First-principles data

1. zinc-blende GaSb in F-43m, +1% biaxial strain in the (001) plane: DFT (PBEsol) bulk modulus 49 GPa [observed: unstrained GaSb (F-43m): bulk modulus 56 GPa (polycrystal, 298 K)]
2. α-GeTe in R3m, biaxially strained by +2.4% in the (0001) plane: DFT (r2SCAN) lattice constant a 4.287 Å, lattice constant c 10.76 Å, density 5.826 g/cm³, mean distance to the nearest neighbour 2.851 Å, shortest distance from Te to its first shell of neighbours 2.851 Å, longest distance from Te to its first shell of neighbours 3.292 Å [observed: unstrained GeTe (R3m): density 6.2 g/cm³; unstrained GeTe (rhombohedral distorted rocksalt, R3m): a = 4.165, c = 10.67 Å (309 K, hexagonal setting, neutron powder diffraction)]
3. D022 Al₃Ti, at 1.5 GPa: DFT (PBEsol) computed band gap 0.0 eV [observed: Al3Ti (phase not stated) at ambient pressure: band gap 0 eV (metallic, no gap)]
4. OTi in P6₃/mmc: PET-OMAD-S (machine-learned potential) bulk modulus 235 GPa
5. AgAlRuTi in I4̄m2: revTPSS density of states within about 0.2 eV of the Fermi level 0.660 states/eV per atom, mean Fermi velocity 3.455 10⁵ m/s
6. zincblende OZn: DFT (PBE) volume 12 Å³ per atom [observed: OZn (P63mc): volume 11.80 Å³/atom (diffraction)]
7. W2Al3 in I4/mmm: DFT (LDA) density of states within about 0.2 eV of the Fermi level 0.466 states/eV per atom, shear modulus (Hill average) 69.16 GPa, Young's modulus (Hill average) 183.1 GPa, elastic constant C11 203.1 GPa, elastic constant C12 174.8 GPa, elastic constant C13 126.3 GPa
8. LiS₂Y in R3̄m, keeping the LiYSe₂ lattice: WC mean electron effective mass 0.54 electron masses
9. rocksalt CaSe in Fm3̄m, biaxially strained by -1% in the (001) plane: DFT (PBEsol) volume 25 Å³ per atom
10. Mo₃N₄Nb in P6̄m2: MACE-MPA-0 (machine-learned potential) lowest optical phonon at the zone centre (negative if imaginary) 96.00 cm⁻¹
11. hexagonal La₂O₂S: DFT (PBEsol) elastic constant C44 64.47 GPa, Poisson's ratio (Hill average) 0.287, longitudinal speed of sound in a polycrystal 5.503 km/s, transverse speed of sound in a polycrystal 3.006 km/s, elastic Debye temperature 372.7 K
12. Heusler AlPd₂Ti: DFT (PBEsol) bulk modulus 176 GPa
13. BaK₃ in Fm3̄m: r2SCAN+D4 (remark: doubtful: it includes the strain energy of another functional's geometry) energy of mixing from K and Ba in the Im-3m structure 134.9 meV/atom
14. Zr2N2S in P-3m1, +2% biaxial strain in the (0001) plane, other dimensions held: DFT (PBEsol) hole mass (harmonic mean over directions) 0.432 m_e, energy relative to the unstrained cell 14.44 meV/atom, mean in-plane stress, positive in tension 7.779 GPa
15. CsCl-type CuPd: DFT (r2SCAN) volume 13 Å³ per atom [observed: volume 13.34 Å³/atom (diffraction)]
16. CHfNTi in P4/mmm: SevenNet-0 (machine-learned potential) volume 11 Å³ per atom
17. GePdRu in F4̄3m: PET-OMat-S (machine-learned potential) formation energy -0.1 eV per atom
18. rhombohedral Sb, -2.25% (101̄0) biaxial strain, out-of-plane dimension fixed: PET-MAD-S 1.6 (machine-learned potential) energy relative to the unstrained cell 8.474 meV/atom, mean in-plane stress, positive in tension -1.997 GPa
19. AlCuRh₂ in P4/mmm, keeping the Pt₂CuAl lattice: DFT (r2SCAN) density of states within about 0.2 eV of the Fermi level 1.149 states/eV per atom, mean Fermi velocity 2.846 10⁵ m/s
20. Li4IBr3 in Pm-3m: vdW-DF (remark: doubtful: it includes the strain energy of another functional's geometry) energy of mixing from LiBr and LiI in the Fm-3m structure 19.27 meV/atom
21. Au₂Y in I4/mmm: PET-OMAD-S (machine-learned potential) shear modulus (Hill average) 43.89 GPa, Young's modulus (Hill average) 115.9 GPa, elastic constant C11 134.0 GPa, elastic constant C12 92.24 GPa, elastic constant C13 78.00 GPa, elastic constant C33 213.8 GPa
22. PtS in P42/mmc, -0.75% uniaxial strain along [001]: GFN1-xTB (tight binding) (remark: doubtful: it relaxed to a cell whose proportions differ from the given one's by over 8%) volume 19 Å³ per atom [observed: unstrained PtS (P42/mmc): volume 18.36 Å³/atom (diffraction)]
23. ordered Mg₀.₅Cd₀.₅Se in R3̄m, keeping the MgZnSe₂ lattice: DFT (PBE) (remark: doubtful) hole mass (harmonic mean over directions) 0.581 m_e
24. B3 AlAs, at 2 GPa: DFT (PBEsol) bulk modulus 81 GPa [observed: AlAs (zincblende, F-43m) at ambient pressure: bulk modulus 77 GPa]
25. AlGeK in P4/nmm: PW91 formation energy -0.2 eV per atom
26. AgCuTi₂ in P4/mmm: DFT (PBEsol) volume 15 Å³ per atom
27. AlPS4 in I-4: PBE0 computed smallest direct gap 4.438 eV
28. As₂O₆Pb in P3̄1m: DFT (PBEsol) computed smallest direct gap 2.595 eV
29. trigonal Bi₂Mg₃: DFT (PBEsol) bulk modulus 40 GPa [observed: bulk modulus 37 GPa (trigonal CaAl2Si2-type, 300 K, equation of state fit to powder XRD)]
30. MgPb₂S₂Se in P3̄m1: rev-vdW-DF2 mean electron effective mass 0.26 electron masses
31. fluorite-type Cl₂Sr, biaxially strained by +2% in the (001) plane: GW (G0W0@LDA) computed band gap 7.5 eV [observed: unstrained Cl2Sr (Fm-3m): band gap 7.5 eV]
32. AlIn₂N₃ in P3̄m1: PET-OMat-S (machine-learned potential) volume 11 Å³ per atom